Simulation summary

intermetallic Ag7Zn3 in C2/m, -2% biaxial strain in the (001) plane by r²SCAN+D4 => near-Fermi-level density of states (DOS, window half-width ≈ 0.2 eV) 0.235 states/eV per atom, strain energy Es 4.464 meV/atom, avg. in-plane stress (+ = tension) -2.384 GPa
CBrN in I4mm by DFT (LDA) => softest optical mode frequency at q = 0 (negative if unstable) 139.2 cm⁻¹
NaLiRaSnS4 in I-4, on the lattice of NaLiRaSnSe4 by TASK => calculated band gap 3.86 eV
intermetallic K2Au in P6/mmm by DFT-PBEsol => average volume per atom 32.0 A^3/atom
CuNb13O33 (copper niobium oxide) in C2/m, +4.5% biaxial strain in the (100) plane by DFT-HSE06 => lattice parameter a 21.82 Å, unit-cell edge length b 3.967 Å, c lattice constant 16.14 Å, density 4.281 g/cm3, average nearest-neighbor distance ⟨dNN⟩ 1.865 Å, shortest Cu–neighbor distance in the first coordination shell 1.821 Å [measured: CuNb13O33 (C2/m): a = 22.485, b = 3.818, c = 15.378 Å (single crystal, 294 K, single-crystal diffraction, on the paper's own axes)]
ZrHfMoN3 in I4mm by SCAN => near-Fermi-level density of states (DOS, window half-width ≈ 0.2 eV) 0.445 states/eV per atom
CsCl-type MgY by DFT-r2SCAN => average volume per atom 27.7 A^3/atom [measured: volume = 27.37 Å³/atom (diffraction)]
W2Ta3Ni in Cm by DFT-HSE06 => near-Fermi-level density of states (DOS, window half-width ≈ 0.2 eV) 0.554 states/eV per atom
Cs2KVF7 (cesium potassium vanadium fluoride) in P4/mbm by DFT-r2SCAN => highest spin moment of any atom 0.960 μ_B
Ba8LaYC10 in P4 by MACE-MPA-0 (machine-learned potential) (remark: doubtful: it relaxed to a cell whose proportions differ from the given one's by over 8%; without LO-TO splitting) => highest-frequency Γ mode without LO–TO splitting 284 cm⁻¹
intermetallic MnIr2Sn4 in R-3m by DFT-PBEsol (remark: not the ground state; without LO-TO splitting) => highest-frequency Γ mode without LO–TO splitting 173 cm⁻¹
Zn4PbGeO8 in C2/m by DFT-PBEsol => median optical transition energy E_med 6.910 eV